| formula | space group | system | measured | functional | remark | result |
|---|---|---|---|---|---|---|
| Cu2ZnGeTe2Se2 | P1 | - | - | r²SCAN | - | formation energy per atom -0.32 eV atom⁻¹ |
| GaAl5N4P2 | P3m1 | at 1.5 GPa | - | r²SCAN | without LO-TO splitting | highest phonon wavenumber at q = 0 (without LO–TO splitting) 760 cm⁻¹ |
| Na2GeBr4 | Cmmm | - | - | HSE06 | - | computed energy gap 3.61 eV |
| Mo3S3Se2Te | Cm | -1.5% biaxial strain in the (001) plane | - | MACE-MPA-0+D3(BJ) (machine-learned potential) | - | strain energy 6.993 meV per atom; average in-plane stress (σ_xx + σ_yy)/2 (tensile > 0) -3.893 GPa |
| CuAu-ordered CuInS2 | P-4m2 | - | CuInS2 (I-42d): bulk modulus = 75 GPa | PET-OMat-S+D3(BJ) (machine-learned potential) | - | K_0 73 GPa |
| B3As2N | Cmc21 | - | - | PET-OMAD-S (machine-learned potential) | - | Hill shear modulus 162.2 GPa; VRH Young's modulus 376.1 GPa; highest Γ-point phonon frequency of the simulation cell 928.9 cm⁻¹; mixing energy relative to BN and BAs in the P63mc structure 304.2 meV per atom; ν_H 0.160; longitudinal wave speed c_L in a polycrystal 8.819 km/s |
| VCu2Zn | P4/mmm | - | - | SCAN | - | average DOS within approximately ±0.2 eV of the Fermi level 0.678 states/eV per atom; Fermi-surface average of v_F 4.532 10⁵ m/s |
| TiV2MoN4 | P3m1 | - | - | r²SCAN | - | elastic stiffness coefficient c33 807.6 GPa; elastic stiffness coefficient c44 240.2 GPa; ν_H 0.226; longitudinal wave speed c_L in a polycrystal 9.636 km/s; transverse acoustic velocity v_T in polycrystalline form 5.733 km/s; θ_D^el 902.4 K |
| Li4CuNBrCl | Imm2 | +0.5% biaxial strain in the (010) plane | - | r2SCAN+D4 | - | mean electronic dielectric constant ε_∞ 4.032; direction-averaged n(0) 2.008 |
| Cd2SSe | R3m | +3% biaxial strain in the (0001) plane, other dimensions held | - | MS1 | - | strain energy 15.62 meV per atom; average in-plane stress (σ_xx + σ_yy)/2 (tensile > 0) 3.153 GPa |
| KSrRhF6 | P312 | - | - | HISS | - | volume 16.6 Å3/atom |
| MgZnS2 | P3m1 | +2.4% biaxial strain in the (0001) plane, other dimensions held | - | HSE06 | - | computed energy gap 3.44 eV |